Computed values

hexagonal diamond (C) | HSE06 | calculated smallest valence-to-conduction band gap at the same k-point: 6.397 eV; vs measured: C (diamond, Fd-3m): smallest direct gap 7.02 eV (single crystal, 295 K, reflectance)
rutile TiO2 | PBE | mean atomic volume: 10.6 Å^3/atom; vs measured: volume 10.41 Å³/atom (diffraction)
CsLiPb2Cl6 in No. 123, at 6 GPa | PBE | hole eff. mass (directional harmonic avg.): 0.449 m_e
HfTaN2 in No. 187, at 8 GPa | PBEsol | volumetric change: -2.338 %
cubic Na3PSe4 | PBE | E_f: -0.76 eV/atom
Ga2AlP2As in No. 156 | PET-OMat-S (machine-learned potential) | E_f: -0.45 eV/atom
Mo2SSe2Te in No. 156, biaxial ε∥ = +1.5%, (0001) plane | PBE0@PBE | calculated smallest valence-to-conduction band gap at the same k-point: 1.805 eV
Ti2Pt2GeSi in Pmn21, +1% uniaxial strain along [010] | r²SCAN (remark: doubtful: the average over energy may be far from the value at the Fermi level itself, and can even change the other way) | D(E) averaged from about 0.4 eV below to about 0.4 eV above EF: 0.381 states/eV per atom
MgTiO3 in Pm-3m | PBEsol | lowest zone-center optical phonon frequency (negative if imaginary): -248.2 cm^-1
B2 TiRu | PBEsol | mean atomic volume: 14.1 Å^3/atom; vs measured: volume 14.47 Å³/atom (diffraction)
Zr3TiO6Te2 in No. 6, biaxial ε∥ = +0.8%, (010) plane | PET-OMat-S (machine-learned potential) | mean atomic volume: 17.4 Å^3/atom
ScInN2 in No. 166, under biaxial strain of -3.6% in the (0001) plane, other dimensions fixed | PBEsol | lowest zone-center optical phonon frequency (negative if imaginary): 155.8 cm^-1
InSc5N6 in No. 187 | MACE-MPA-0 (machine-learned potential) | lowest zone-center optical phonon frequency (negative if imaginary): 104.0 cm^-1
CdInS2Cl in No. 10 | LDA | E_f: -0.65 eV/atom
WRuN2 in No. 156, at 10 GPa | PBEsol | D(E) averaged from about 0.2 eV below to about 0.2 eV above EF: 0.616 states/eV per atom
TiCoSi in Pnma, on the lattice of VCoSi | PBE (remark: doubtful: the average over energy may be far from the value at the Fermi level itself, and can even change the other way) | D(E) averaged from about 0.4 eV below to about 0.4 eV above EF: 0.754 states/eV per atom